crystal, space group, method, result, experiment
SrPd4SnAs2, P4/mmm, r2SCAN meta-GGA, palladium 4d occupation number per atom 9.3; Pd 4d-band center vs. E_F (occupied states) -3.20 eV; tin 5s occupation number per atom 1.4; Sn 5s-band center vs. E_F (occupied states) -7.98 eV; tin 5p occupation number per atom 2.6; Sn 5p-band center vs. E_F (occupied states) -3.65 eV, -
Rb2(H6TeO6)(SO4), P21/c, r2SCAN shifted to the HSE06 gap, direct-transition absorption onset at α = 1 × 10⁴ cm⁻¹ 5.88 eV; computed absorption onset energy minus bandgap 0.39 eV; direct-transition absorption onset at α = 10 × 10⁴ cm⁻¹ 7.05 eV; absorption coefficient at 589 nm from direct transitions 0.00 per μm; theoretical maximum power conversion efficiency of a 0.5 μm thick solar cell from direct absorption 0.0 %, -
Nb2FeSi3, P6_3/mmc, r2SCAN meta-GGA, Bader volume averaged over Nb sites 13.7 Å3; Bader volume averaged over Fe sites 12.1 Å3; Bader volume averaged over Si sites 13.1 Å3, -
LiY2IrO6, P2_1/c, r2SCAN meta-GGA, shortest Ir–O bond length 1.93 Å; shortest Li–O bond length 2.04 Å; shortest Y–O bond length 2.23 Å, -
BaAg2SnSe2S2, C2, r2SCAN+rVV10, Bader volume averaged over Ag sites 22.1 Å3; Bader volume averaged over Ba sites 27.1 Å3; Bader volume averaged over Sn sites 18.4 Å3; Bader volume averaged over Se sites 31.8 Å3; Bader volume averaged over S sites 28.3 Å3, -
GeAs2Te4, Pnma, r2SCAN+rVV10, bulk modulus 26 GPa, -
C7H14INaO6, C2221, r2SCAN+rVV10, mean net atomic charge of Na from Bader analysis 0.89 e; mean net atomic charge of H from Bader analysis 0.20 e; mean net atomic charge of C from Bader analysis 0.57 e; mean net atomic charge of O from Bader analysis -1.17 e; mean net atomic charge of I from Bader analysis -0.66 e, -
CaCo2Ga, P6_3/mmc, r2SCAN meta-GGA, magnetic moment 0.00 μB/atom, -
Sr3Y3ScTe8, R-3m, r2SCAN+rVV10, real part of the dielectric constant at a wavelength of 633 nm 6.0; dielectric loss factor ε″ at 633 nm wavelength 1.2, -
Ir2Pt, P-3m1, r2SCAN meta-GGA, "Drude plasma frequency 8.22 eV; RMS Fermi velocity 5.83 ×10⁵ m/s; resistivity–mean free path product (ρλ) 4.73 ×10⁻¹⁶ Ω m²; ħω_p,min 7.26 eV; maximum plasma energy ħω_p 8.65 eV; ρλ product along the best axis 4.35 ×10⁻¹⁶ Ω m²", -
holmium(III) telluride, Fddd, r2SCAN+rVV10, electron DOS mass m_de 0.88 m₀; conduction-band effective DOS at room temperature 2.1e+19 cm⁻³; energy distance from the lowest conduction band to the next 0.00 eV; effective mass of a hole (m*_h) 0.47 m₀; density-of-states mass m_d* for holes 0.83 m₀; effective density of states at the valence band edge at room temperature 1.9e+19 cm⁻³, -
Ag2Au4Sb, I4/mmm, r2SCAN meta-GGA, cell volume per atom 19.3 Å3/atom, -
Li3Ca3Bi2Sb, P-62m, r2SCAN+rVV10, shortest Li–Sb bond length 2.91 Å; shortest Li–Bi bond length 3.00 Å; shortest Ca–Sb bond length 3.21 Å, -
HfFeIn5, P4/mmm, r2SCAN+SOC, Fe orbital moment for magnetization along the c axis 0.078 Bohr magnetons; orbital moment of Fe for a-axis magnetisation 0.101 Bohr magnetons, -
Ti4Nb5In2, C2/m, r2SCAN meta-GGA, ratio of absorption cross-section to particle volume for a small sphere suspended in water at wavelengths of 400 to 700 nm 13 μm²/μm³; ratio of absorption cross-section to particle volume for a small sphere suspended in water at wavelengths of 700 to 1350 nm 4.0 μm²/μm³, -
KAuH2Cl8, P-1, r2SCAN+rVV10 shifted to the HSE06 gap, refractive index at 589 nm normal to the bc plane 1.74; refractive index at 589 nm at 44° to the c axis 1.93; index of refraction at 30° to the b-axis for a wavelength of 589 nm 2.07, -
KNaSO4, P-3m1, r2SCAN meta-GGA, absolute value of eQV_zz/h at the sulfur nucleus 3.08 MHz; highest-frequency S NQR line 1.54 MHz, -
C4H6CuN6Na2O4, P2/c, r2SCAN+rVV10 shifted to the HSE06 gap, "refractive index at 589 nm at 46° to the c axis 1.58; n (λ = 589 nm, E at 14° to a) 1.67; refractive index n along [010] at λ = 589 nm 2.02", -
CsPd2S3, R-3m, r2SCAN meta-GGA, r2SCAN gap without SOC 1.18 eV, -
NdMoO4Cl, Pbam, r2SCAN meta-GGA, hole effective mass along [100] 0.66 m₀, -
CaPtAuAl2, P4/nmm, r2SCAN meta-GGA, worst-axis ρ_0λ 20.4 ×10⁻¹⁶ Ω m², -
BaTm2ZnO5, Pnma, r2SCAN meta-GGA, cell volume per atom 13.3 Å3/atom, volume = 13.57 Å³/atom (diffraction)
Ag2Au2Ga3, C2/m, r2SCAN meta-GGA, bulk modulus 84 GPa, -
Ba7SrPd3, Cm, r2SCAN+rVV10, elastic shear modulus 5.5 GPa; elastic modulus (E) 14.6 GPa; Poisson ratio (ν) 0.31; crystallographic density D_x 4.31 g/cm³; hydrostatic bulk modulus 12.9 GPa; A_U 3.0, -